With GW (G0W0 from PBE), we obtain for GeS (R3m) (remark: doubtful: the gap is so narrow that the bands may be crossed or inverted) a theoretical lowest direct band-gap energy E_dir of 0.138 eV. In experiments on GeS (Pnma), the smallest direct gap is 1.6 eV (single crystal, room-temperature absorption). Calculations on matlockite-type CaFBr with GW (G0W0 from PBE) yield a theoretical lowest direct band-gap energy E_dir of 7.678 eV.